DFT results

Zr6RuTeSe [P-6] was studied in r2SCAN, where its cell volume per atom equals 20.8 A^3/atom. Within MACE-MPA-0 (machine-learned potential), Fe3InSn2 [P6/mmm] (P = 8 GPa) is found to have a cell volume per atom of 16.9 A^3/atom. Within optPBE-vdW, ZnAl2HfN4 [I-42m] is found to have a cell volume per atom of 12.2 A^3/atom. Zr2GeAs3 [P-4m2] was studied in PBEsol, where its cell volume per atom equals 18.5 A^3/atom. tetragonal CaTiO3 [I4/mcm] (-2.25% uniaxial strain parallel to [001]) was studied in rigid-ion Morse (force field), where its cell volume per atom equals 11.2 A^3/atom. In experiments on unstrained CaTiO3 (I4/mcm), the volume is 11.76 Å³/atom (298 K, diffraction). Within SevenNet-0+D3(BJ) (machine-learned potential), ScY6GaN8 [P3m1] is found to have a cell volume per atom of 16.0 A^3/atom. Within r2SCAN+D3(BJ), B2Br3I3 [Pm] (at 6 GPa) is found to have a cell volume per atom of 25.9 A^3/atom. VCr7 [I4/mmm] (at 6 GPa) was studied in MACE-MPA-0 (machine-learned potential), where its cell volume per atom equals 11.7 A^3/atom. Mg2NbSb3 [Cmcm] was studied in r2SCAN, where its cell volume per atom equals 24.7 A^3/atom. Within PET-OMat-S (machine-learned potential), SmMn2Sn2 [I4/mmm] is found to have a cell volume per atom of 22.1 A^3/atom. SrHfSb2 [R-3m] was studied in r2SCAN, where its cell volume per atom equals 30.1 A^3/atom. Pb2In2S3Po2 [P-3m1] was studied in r2SCAN+rVV10, where its cell volume per atom equals 28.3 A^3/atom. Within HSE06, SrYMg4Pt2 [Amm2] (+1% uniaxial strain parallel to [100]) is found to have a cell volume per atom of 23.2 A^3/atom. Within PET-MAD-S 1.6+D3(BJ) (machine-learned potential), Fr2ZrH6 [P-3m1] is found to have a cell volume per atom of 20.3 A^3/atom. Within PBEsol, La3CuHfSe7 [P63] (remark: doubtful: it relaxed to a cell whose proportions differ from the given one's by over 8%) is found to have a cell volume per atom of 25.4 A^3/atom. Within r2SCAN+rVV10, TaW6Ru [P4/mmm] is found to have a cell volume per atom of 15.7 A^3/atom. Mg3Sn2S2Te3 [R3m] was studied in PET-OMat-S (machine-learned potential), where its cell volume per atom equals 25.7 A^3/atom. InGa6Sb3As4 [R3m] was studied in r2SCAN, where its cell volume per atom equals 26.2 A^3/atom. MgIrRhAl [F-43m] (+2% (001) biaxial strain) was studied in SCAN, where its cell volume per atom equals 13.9 A^3/atom. UV2 [Fd-3m] was studied in HSE06, where its cell volume per atom equals 15.7 A^3/atom. Within SevenNet-0 (machine-learned potential), CaSn2S3 [P-3m1] is found to have a cell volume per atom of 24.8 A^3/atom. Sr2IrPt3In4 [P-4m2] (P = 6 GPa) was studied in PET-OMAD-S (machine-learned potential), where its cell volume per atom equals 21.1 A^3/atom. Within PET-OMAD-S (machine-learned potential), Pb3WO6 [Fm-3m] (P = 6 GPa) is found to have a cell volume per atom of 15.0 A^3/atom. V5Al4 [I4/mmm] was studied in MACE-MPA-0 (machine-learned potential), where its cell volume per atom equals 14.1 A^3/atom.